At the r²SCAN+U level, LaAgTiO4 (P4/nmm) shows a calculated E_gap of 1.89 eV. At the HSE06 level, TiGeO4 (Cmmm) shows an a-axis lattice thermal conductivity at room temperature (BTE, HSE06) of 13.90 W/(m·K), a lattice contribution to the thermal conductivity along b at room temperature (Boltzmann transport, HSE06 hybrid functional) of 16.12 W/(m·K), a lattice part of the thermal conductivity parallel to c at room temperature (Boltzmann transport theory, HSE06 hybrid DFT) of 26.88 W/(m·K), a mean free path above which phonons carry half of the heat at room temperature (Boltzmann transport, HSE06) of 24.9 nm, an average lattice thermal conductivity without isotope scattering at room temperature from the Boltzmann transport equation using HSE06 of 19.26 W/(m·K) and a fractional four-phonon scattering rate Γ_4/Γ_tot of heat-carrying phonons at room temperature from the HSE06 Boltzmann transport equation (BTE) of 7.3 %. At the HSE06 level, zircon-type scandium arsenate (I4_1/amd) shows a volume of 11.5 Å³ per atom. At the r2SCAN level, PrIr3B2 (P6/mmm) (remark: 4f moments left out) shows a total magnetic moment per atom of 0.00 Bohr magnetons per atom. At the HSE06 level, potassium thioantimonite (K3SbS3) (P2_13) shows a calculated E_gap of 3.55 eV. At the r2SCAN level, Ge3Te4 (R-3m) shows a degree of current spin polarization (negative when minority-spin dominated) of 0.00 %, a lowest plasma frequency ω_p along any direction of 3.98 eV, a ħω_p (largest principal component) of 4.45 eV, a ρ × λ of 16.6 10⁻¹⁶ Ω m², a best-axis ρλ product of 16.4 10⁻¹⁶ Ω m² and a ρλ along the worst axis of 16.9 10⁻¹⁶ Ω m². According to r²SCAN+rVV10, Li2Tl2GeTe4 (Ibam) has an orientation-averaged dn/dp of 135.16 10⁻³ per GPa, a largest stress-optical coefficient of 246.7 per TPa, a highest AO figure of merit for longitudinal acoustic waves of 1251.82 10⁻¹⁵ s³/kg and a maximum Brillouin figure of merit n⁷p²/(ρv) of 5677.3 10⁻⁹ m² s/kg. At the the bands' velocities (r²SCAN, with PBEsol's spin-orbit correction) level, HfTi3N4 (Cmmm) shows a Drude plasma frequency calculated with r2SCAN of 6.94 eV. According to r²SCAN+rVV10, with independent particles, Sc4AsTe3 (P6_3/mmc) has an extinction coefficient k of the film at 193 nm of 2.01 and an index of refraction of the film at 193 nm of 1.92. According to Boltzmann equation in PET-MAD, on a structure that the potential relaxed and DFT didn't, CaY2Te4 (P2/m) (temperature: 300) has a MLIP-BTE fraction of phonon thermal conductivity arising from intermode tunneling at room temperature of 3.79 %, a four-phonon scattering fraction for heat-carrying phonons at room temperature (BTE, MLIP) of 8.0 %, a phonon mean free path at 50% cumulative lattice thermal conductivity at room temperature (BTE, machine-learning potential) of 19.6 nm, a lattice contribution to the a-axis thermal conductivity at room temperature (MLFF + BTE) of 2.84 W/(m·K), a κ_L along b at room temperature (BTE, MLIP) of 3.51 W/(m·K) and a lattice thermal conductivity along [001] at room temperature obtained by solving the BTE with MLIP force constants of 2.05 W/(m·K). According to r2SCAN, Pa3Al (I4/mmm) has a rigidity modulus of 56 GPa and an elastic modulus of 142 GPa. According to HSE06, double perovskite Sr2LuBiO6 has a calculated E_gap of 3.77 eV. According to r2SCAN, Pr2BiN (P4/nmm) has a crystal density of 7.76 g/cm³, a signed distance to the hull of all other phases (positive above) of 2 meV per atom and an electronic density of states at the Fermi level N(E_F) of 0.12 per eV per atom. At the OFR2 level, Ti3CBi (Pm-3m) shows a maximum on-site magnetic moment of 0.46 μB, a μ_0M of 0.00 T and an absolute spin polarisation at the Fermi level of 0.00 %. According to phonons alone in r²SCAN, at 300 K, Li3Pd4 (R-3) has a conduction-electron mean free path at room temperature calculated with r2SCAN plus any correction for spin-orbit interaction of 12.6 nm and a ρ_ph(300 K) from r2SCAN with any SOC correction of 13.92 μΩ-cm. According to PBEsol, cubic gallium(III) phosphide (temperature: 300) has a κ_L along the c axis at room temperature from the phonon BTE with PBEsol of 101.25 W/(m·K). Measurements on it find a thermal conductivity of 110 W/(m K) (300 K). According to r2SCAN, the (001) surface of Hg3BeSe4 (I-42m) has an ionization energy of 5.52 eV. According to r2SCAN, CeThN2 (R-3m) (remark: the magnetic order is undecided) has a maximum on-site magnetic moment of 0.71 μB, a μ_0M of 0.00 T, an absolute spin polarisation at the Fermi level of 0.00 % and an energy advantage of parallel spin alignment over the best alternative arrangement of -4 meV per magnetic atom. At the r²SCAN+U level, Li4NiFe3(PO4)4 (Pm) shows a total magnetic moment per atom of 0.07 Bohr magnetons per atom. According to strained cells' stresses (r²SCAN+rVV10), rocksalt calcium telluride has a longitudinal modulus C_L as entered in AMSET of 78 GPa. At the strained cells' stresses (r²SCAN+rVV10) level, CdSbP (C2) shows a longitudinal modulus C_L as entered in AMSET of 70 GPa. At the r2SCAN level, stannite-type Cu2HgSiTe4 shows a formation energy of -0.15 eV atom⁻¹. At the r2SCAN level, Mn6Co6Ga3Ge(11-20) (R-3m) shows a vacuum work function of 4.57 eV. According to optB88-vdW, SnAsTe3 (R3m) has a crystal density of 6.27 g/cm³, a signed distance to the hull of all other phases (positive above) of 34 meV per atom and an electronic density of states at the Fermi level N(E_F) of 0.57 per eV per atom.